DFT results

According to r2SCAN, MgCa2S3 (space group Cc) has a crystallographic density Dx of 1.987 g/cm3, a ⟨dNN⟩ of 2.546 Å, a unit-cell parameter a of 7.392 Å, a cell parameter along the b axis of 13.02 Å, a unit-cell parameter c of 7.320 Å and a lattice parameter β (conventional cell) of 107.8 °.

According to r2SCAN, Na2HfZr3N6 (space group Cm) has a crystallographic density Dx of 6.271 g/cm3, a ⟨dNN⟩ of 2.235 Å, a unit-cell parameter a of 17.60 Å, a cell parameter along the b axis of 3.268 Å, a unit-cell parameter c of 5.661 Å and a lattice parameter β (conventional cell) of 108.8 °.

According to r2SCAN, Al2Cu2Pd2TiTa (space group P-4m2) has a crystallographic density Dx of 8.908 g/cm3, a ⟨dNN⟩ of 2.654 Å, a unit-cell parameter a of 4.339 Å, a unit-cell parameter c of 6.166 Å and a ⟨d⟩ from the Ta site to its 14 NNs of 2.844 Å.

According to r2SCAN, CdTl4Sb4Se (space group R3m) has a crystallographic density Dx of 6.925 g/cm3, a ⟨dNN⟩ of 2.834 Å, a unit-cell parameter a of 4.678 Å, a unit-cell parameter c of 56.79 Å and a ⟨d⟩ from the Tl site to its 4 NNs of 2.870 Å.

According to r2SCAN, ordered AlP0.5As0.5 (space group C2/m) has a crystallographic density Dx of 2.961 g/cm3, a ⟨dNN⟩ of 2.371 Å, a unit-cell parameter a of 13.51 Å, a cell parameter along the b axis of 3.944 Å, a unit-cell parameter c of 6.830 Å and a lattice parameter β (conventional cell) of 99.67 °.

At the HSE06 level, Mn3CdTe4 (space group P-43m) (remark: not the ground state) shows a crystallographic density Dx of 4.880 g/cm3, a ⟨dNN⟩ of 2.784 Å, a unit-cell parameter a of 6.447 Å, a mean separation ⟨d⟩ between cadmium and its 4 closest neighbors of 2.842 Å and a mean separation ⟨d⟩ between manganese and its 4 closest neighbors of 2.775 Å.

At the r2SCAN level, AlKO2 (space group P6_3/mmc) shows a crystallographic density Dx of 3.660 g/cm3, a ⟨dNN⟩ of 2.124 Å, a unit-cell parameter a of 2.933 Å, a unit-cell parameter c of 11.95 Å and a ⟨d⟩ from the Al site to its 6 NNs of 1.958 Å.

At the r2SCAN+rVV10 level, ordered W0.5Mo0.5O2 (space group R3m) shows a crystallographic density Dx of 8.477 g/cm3, a ⟨dNN⟩ of 2.029 Å, a unit-cell parameter a of 2.807 Å, a unit-cell parameter c of 29.61 Å and a ⟨d⟩ from the O site to its 3 NNs of 2.029 Å.

According to r2SCAN, WHf2N3 (space group Immm) has a crystallographic density Dx of 14.52 g/cm3, a ⟨dNN⟩ of 2.205 Å, a unit-cell parameter a of 3.127 Å, a cell parameter along the b axis of 4.462 Å, a unit-cell parameter c of 9.555 Å and a ⟨d⟩ from the W site to its 6 NNs of 2.257 Å.

According to r2SCAN, Al2Ga3N4As (space group R3m) has a crystallographic density Dx of 4.814 g/cm3, a ⟨dNN⟩ of 1.963 Å, a unit-cell parameter a of 3.095 Å, a unit-cell parameter c of 49.14 Å and a ⟨d⟩ from the As site to its 4 NNs of 2.944 Å.

At the r2SCAN level, LaCu4In (space group F-43m) (-2% biaxial strain in the (001) plane) shows a crystallographic density Dx of 8.592 g/cm3, a ⟨dNN⟩ of 2.661 Å, a min. La–1NN distance of 3.021 Å, a longest La bond length in the first coordination shell of 3.172 Å and an out-of-plane strain ε⊥ for the (001) orientation of 2.458 %.

According to r2SCAN, Pt3La (space group Pm-3m) has a crystallographic density Dx of 16.06 g/cm3, a ⟨dNN⟩ of 2.980 Å, a unit-cell parameter a of 4.215 Å and a ⟨d⟩ from the Pt site to its 12 NNs of 2.980 Å. Measurements on Pt3La (Pm-3m) find a = 4.074 Å (diffraction).

At the r2SCAN level, B2NAs (space group I-42d) shows a crystallographic density Dx of 4.912 g/cm3, a ⟨dNN⟩ of 1.751 Å, a unit-cell parameter a of 4.242 Å, a unit-cell parameter c of 8.307 Å and a ⟨d⟩ from the As site to its 4 NNs of 2.026 Å.

At the HSE06 level, HgPb3Se2Te2 (space group R-3m) shows a crystallographic density Dx of 8.497 g/cm3, a ⟨dNN⟩ of 3.084 Å, a unit-cell parameter a of 4.419 Å, a unit-cell parameter c of 42.83 Å and a ⟨d⟩ from the Hg site to its 6 NNs of 2.953 Å.

At the PBEsol level, Cu3In3SeS5 (space group P31m) shows a crystallographic density Dx of 5.025 g/cm3, a ⟨dNN⟩ of 2.335 Å, a unit-cell parameter a of 6.769 Å, a unit-cell parameter c of 6.449 Å and a ⟨d⟩ from the In site to its 4 NNs of 2.522 Å.

At the r2SCAN level, Rh3Ru3MoW (space group Amm2) shows a crystallographic density Dx of 13.24 g/cm3, a ⟨dNN⟩ of 2.673 Å, a unit-cell parameter a of 4.338 Å, a cell parameter along the b axis of 5.454 Å, a unit-cell parameter c of 9.457 Å and a ⟨d⟩ from the Rh site to its 12 NNs of 2.704 Å.

At the r2SCAN level, Fr2AgYBr2Cl4 (space group I4/mmm) shows a crystallographic density Dx of 4.760 g/cm3, a ⟨dNN⟩ of 2.921 Å, a unit-cell parameter a of 7.663 Å, a unit-cell parameter c of 11.22 Å and a ⟨d⟩ from the Y site to its 6 NNs of 2.689 Å.

At the HSE06 level, HgMg4SSe4 (space group R3m) shows a crystallographic density Dx of 4.088 g/cm3, a ⟨dNN⟩ of 2.552 Å, a unit-cell parameter a of 4.206 Å, a unit-cell parameter c of 51.37 Å and a ⟨d⟩ from the Mg site to its 4 NNs of 2.558 Å.

At the r2SCAN level, HgAg2Se4 (space group I4_1/a) shows a crystallographic density Dx of 7.340 g/cm3, a ⟨dNN⟩ of 2.540 Å, a unit-cell parameter a of 6.495 Å, a unit-cell parameter c of 15.71 Å and a ⟨d⟩ from the Hg site to its 8 NNs of 3.248 Å.

According to r2SCAN, AlGa3BP5 (space group Imm2) has a crystallographic density Dx of 3.610 g/cm3, a ⟨dNN⟩ of 2.270 Å, a unit-cell parameter a of 3.704 Å, a cell parameter along the b axis of 3.715 Å, a unit-cell parameter c of 26.86 Å and a ⟨d⟩ from the P site to its 4 NNs of 2.293 Å.

At the r2SCAN level, Cs4Si2AsP3 (space group Cm) shows a crystallographic density Dx of 3.679 g/cm3, a ⟨dNN⟩ of 2.791 Å, a unit-cell parameter a of 16.07 Å, a cell parameter along the b axis of 6.256 Å, a unit-cell parameter c of 7.586 Å and a lattice parameter β (conventional cell) of 116.6 °.

At the PBEsol level, Mo2H (space group I4_1/amd) shows a crystallographic density Dx of 9.720 g/cm3, a ⟨dNN⟩ of 1.997 Å, a unit-cell parameter a of 6.098 Å, a unit-cell parameter c of 7.090 Å and an average first-shell bond length around the Mo site of 1.997 Å.

According to PBEsol, PtV2HfS8 (space group C2/m) has a crystallographic density Dx of 5.406 g/cm3, a ⟨dNN⟩ of 2.378 Å, a unit-cell parameter a of 11.96 Å, a cell parameter along the b axis of 6.578 Å, a unit-cell parameter c of 6.923 Å and a lattice parameter β (conventional cell) of 124.3 °.

At the HSE06 level, Li2Cd2BrCl5 (space group P1) shows a crystallographic density Dx of 3.635 g/cm3, a ⟨dNN⟩ of 2.541 Å, a unit-cell parameter a of 6.585 Å, a cell parameter along the b axis of 6.601 Å, a unit-cell parameter c of 7.091 Å and a ⟨d⟩ from the Cd site to its 6 NNs of 2.678 Å.

At the r2SCAN level, Sr2ZnAgP2 (space group P-6m2) shows a crystallographic density Dx of 4.923 g/cm3, a ⟨dNN⟩ of 2.719 Å, a unit-cell parameter a of 4.256 Å, a unit-cell parameter c of 8.827 Å and a ⟨d⟩ from the Zn site to its 3 NNs of 2.457 Å.

According to r2SCAN, V2ZrC2 (space group R-3m) has a crystallographic density Dx of 6.103 g/cm3, a ⟨dNN⟩ of 2.089 Å, a unit-cell parameter a of 3.064 Å, a unit-cell parameter c of 21.80 Å and a ⟨d⟩ from the Zr site to its 6 NNs of 2.328 Å.

According to r2SCAN+rVV10, ordered Sn0.5Ge0.5O (space group P4mm) has a crystallographic density Dx of 6.040 g/cm3, a ⟨dNN⟩ of 2.107 Å, a mean separation ⟨d⟩ between tin and its 4 closest neighbors of 2.197 Å and a mean separation ⟨d⟩ between germanium and its 4 closest neighbors of 2.078 Å.

According to r2SCAN, ordered Hf0.5Ti0.5C (space group Pmmn) has a crystallographic density Dx of 9.151 g/cm3, a ⟨dNN⟩ of 2.212 Å, a unit-cell parameter a of 3.176 Å, a cell parameter along the b axis of 4.511 Å, a unit-cell parameter c of 6.343 Å and a ⟨d⟩ from the Ti site to its 6 NNs of 2.221 Å.

According to r2SCAN, Ga2ZnCu2Mg (space group P-3m1) has a crystallographic density Dx of 6.642 g/cm3, a ⟨dNN⟩ of 2.558 Å, a unit-cell parameter a of 4.217 Å, a unit-cell parameter c of 5.784 Å and a ⟨d⟩ from the Cu site to its 14 NNs of 2.909 Å.

At the HSE06+D3 level, CaAgSeBr (space group R-3m) shows a crystallographic density Dx of 4.745 g/cm3, a ⟨dNN⟩ of 2.820 Å, a unit-cell parameter a of 4.306 Å, a unit-cell parameter c of 40.12 Å and a ⟨d⟩ from the Br site to its 3 NNs of 2.910 Å.

According to r2SCAN, KRb2CsS2 (space group P-4m2) has a crystallographic density Dx of 2.858 g/cm3, a ⟨dNN⟩ of 3.355 Å, a unit-cell parameter a of 5.510 Å, a unit-cell parameter c of 7.790 Å, a mean separation ⟨d⟩ between rubidium and its 4 closest neighbors of 3.375 Å and a mean separation ⟨d⟩ between cesium and its 4 closest neighbors of 3.437 Å.

At the r2SCAN level, Ni2LaP2 (space group I4/mmm) shows a crystallographic density Dx of 6.838 g/cm3, a ⟨dNN⟩ of 2.452 Å, a unit-cell parameter a of 3.990 Å, a unit-cell parameter c of 9.707 Å and a ⟨d⟩ from the La site to its 16 NNs of 3.126 Å. As measured, it has a = 4.01, c = 9.604 Å (295 K, X-ray diffraction).